Simulation summary

[an estimate of Ce³⁺'s light (r²SCAN+U ΔSCF and a learned potential's force constants)] Rb5Ca2Y2TaO10 in C2/m: predicted Stokes shift ΔS of the Ce³⁺ activator = 0.36 eV, estimated PL linewidth of each Ce(III) doublet component at T = 300 K = 257 meV
[r2SCAN] BaCuN in C2/c, (001) face (remark: on the second side of (001), nearest to N): r²SCAN barrier height ΔE‡ for dissociating adsorbed NH3 = 0.27 eV, ETS for NH3 dissociation in r2SCAN = -0.46 eV
[r²SCAN+rVV10] InGe6Se8 in R-3: elastic shear modulus = 14 GPa, E = 35 GPa
[r²SCAN+rVV10] Ba2PbMoO6 in P21/c: electron density-of-states effective mass = 0.80 mₑ, density of states effective mass of holes mdh = 0.88 mₑ, smallest vertical gap to the next band up among states near the conduction band edge = 0.07 eV, electron effective mass in the lightest direction = 0.54 mₑ, heaviest principal electron mass = 1.18 mₑ, energy separation between the CBM and the opposite-spin conduction band edge = 0.00 eV
[r2SCAN] AlSbSiO6 in P42nm: STH binding energy = 0.20 eV, self-trapped hole (STH) level above Ev = 1.30 eV
[r2SCAN] ZrVSi in P4/nmm, (001) face: WF = 2.82 eV
[r2SCAN] lanthanum orthotantalate (LaTaO4) in P2_1, (100) face: ionization energy = 6.50 eV
[r2SCAN] DyPdCu4 in F-43m (remark: 4f moments left out): magnetic moment per atom = 0.00 Bohr magnetons per atom
[r2SCAN] Lu6Ta3C8 in P-31m, H_i: binding energy Eb of one inserted H atom = 1.44 eV, volume occupied by a single inserted H atom = -1.3 Å^3, net cell magnetic moment change ΔM for one added H atom = -0.88 μB
[r2SCAN] LiTi2Ta2N5 in R-3m: theoretical density = 8.87 g/cc, energy above the lowest-energy combination of other phases = 120 meV atom⁻¹, cohesion energy = 6.56 eV atom⁻¹, density of states at the Fermi level = 0.20 per eV per atom
[r²SCANh] Sr16Ca7AlTaW7O48 in P1: calculated band gap = 4.18 eV
[PBEsol] Ta3Re4Al in I4/mmm, (114) surface: E_surf = 3.16 J/m^2